Within PBEsol+DMFT, hexagonal V₃Al (P6₃/mmc, no. 194) is found to have a largest long-lived d-shell local moment in the paramagnetic state of 0.424 μ_B, a largest instantaneous d-shell magnetic moment of 1.929 μ_B and a quasiparticle mass renormalisation of 1.443.

Hf₂CS MAX phase (P6₃/mmc, no. 194) (under biaxial strain of -3% in the (0001) plane) was studied in BEEF-vdW, where its mean atomic volume equals 14.4 Å³ per atom.

Within HSE06@PBE, cubic Na₃SbSe₄ (I4̄3m, no. 217) (pressure: 1.5 GPa) is found to have a theoretical minimum vertical band gap of 1.694 eV.

rhombohedral Sr₂BiI (R3̄m, no. 166) was studied in LDA, where its c13 equals 20.55 GPa, its c33 equals 34.47 GPa, its c44 equals 20.72 GPa, its ν (Hill average) equals 0.259, its longitudinal wave velocity of the polycrystalline aggregate equals 2.970 km/s and its v_t (polycrystal) equals 1.695 km/s.

Within r2SCAN+rVV10, monoclinic Si₂H₄O₂SSe (Pc, no. 7) (at the lattice parameters of Ge₂H₄O₂SSe) is found to have a mean nearest-neighbour distance of 1.593 angstrom and an average Si-site bond length (2 nearest neighbors) of 1.474 angstrom.

Ag8Ga (I4/mmm) was studied in GFN1-xTB (tight binding), where its mean atomic volume equals 18.7 Å³ per atom.

Within HSE06+BSE, wolframite InTaO₄ (P2/c, no. 13) is found to have a binding energy of the lowest zero-momentum exciton of 0.539 eV, a lowest bright exciton energy of 4.981 eV, an optical absorption threshold at 10 per micron of 4.880 eV, a reflectance R at λ = 589 nm of 14.64 % and a 589 nm refractive index of 2.239.

trigonal Ca₂CN₂H₂ (P3̄m1, no. 164) was studied in PBEsol, where its static relative permittivity equals 8.3.

tetragonal Ba₃EuTi₄O₁₀ (I4/mmm, no. 139) was studied in r²SCAN, where its formation energy equals -3.14 eV atom⁻¹.

monoclinic MgCdSn₄O₆ (Pm, no. 6) (under biaxial strain of -2% in the (001) plane) was studied in r2SCAN+D3(BJ), where its longest Mg–neighbour distance in the first coordination sphere equals 2.011 angstrom and its out-of-plane strain ε_⊥ for the (001) orientation equals 2.783 %.

monoclinic Ca₂LuAgTe₄ (P2/m, no. 10) was studied in r²SCAN, where its calculated density equals 5.966 g/cm^3, its mean nearest-neighbour distance equals 3.078 angstrom, its lattice parameter a equals 7.615 angstrom, its b equals 4.416 angstrom, its lattice parameter c equals 7.673 angstrom and its lattice parameter β (conventional cell) equals 109.6 °.

tetragonal CoRuNi₂Cu₈ (I4/mmm, no. 139) was studied in r²SCAN, where its mean atomic volume equals 11.5 Å³ per atom.

orthorhombic Ti₂TaAl₃ (Cmmm, no. 65) (-1.2% uniaxial strain parallel to [100]) was studied in r²SCAN, where its longest Ta–neighbour distance in the first coordination sphere equals 2.867 angstrom and its mean lateral strain ε_lat equals 0.439 %.

Within HSE06+D3, triclinic AlIn₃Se₄ (P1, no. 1) (P1-ordered, unlike-pair fraction 50%) is found to have an energy difference ΔE with respect to the Cm ordered configuration of -9.129 meV per atom.

Within MACE-MPA-0 (machine-learned potential), tetragonal NpFe₂Si₂ (I4/mmm, no. 139) is found to have a lowest zone-center optical phonon frequency (negative if imaginary) of 65.86 cm⁻¹.

Within HISS, NbMnAl (P63/mmc) (no spin) is found to have a DOS near E_F (about ±0.4 eV) of 0.590 states/eV per atom and an energy relative to the FM-initialized state of 3077 meV per Mn atom.

Cs2KSnOF5 (I4mm) (-0.8% uniaxial strain along [110]) was studied in CHGNet 0.3.0+D3(BJ) (machine-learned potential), where its mean atomic volume equals 20.0 Å³ per atom.

tetragonal Co₄Pt₅Ni (P4/mmm, no. 123) (pressure: 1.5 GPa) was studied in r²SCAN, where its DOS near E_F (about ±0.2 eV) equals 0.850 states/eV per atom, its spin polarization around the Fermi energy equals -63.68 % and its maximum local spin moment equals 2.166 μ_B.

Within r²SCAN, Nb10Mo (C2/m) (at 8 GPa) is found to have a lattice parameter a of 13.31 angstrom, a b of 4.623 angstrom, a lattice parameter c of 7.007 angstrom, a calculated density of 9.077 g/cm^3, a mean nearest-neighbour distance of 2.755 angstrom and a shortest center-to-vertex distance in the Mo coordination polyhedron of 2.735 angstrom.

Au3VS3Te (R3m) was studied in r²SCAN (remark: without LO-TO splitting), where its ω_max(Γ) equals 387 cm⁻¹.

Within B3LYP, SbNS2F6 (C2/m) is found to have a theoretical minimum vertical band gap of 3.969 eV.

monoclinic Cu₂In₃Sb₂ (C2/m, no. 12) was studied in HSE12, where its theoretical band gap equals 0.00 eV.

Within LAK, rhombohedral CsMoBr₆ (R3̄m, no. 166) is found to have a maximum local spin moment of 1.153 μ_B.

orthorhombic Ta₃N₅ was studied in r²SCAN, where its mean atomic volume equals 12.8 Å³ per atom. Experimentally, it has a volume of 12.73 Å³/atom (diffraction).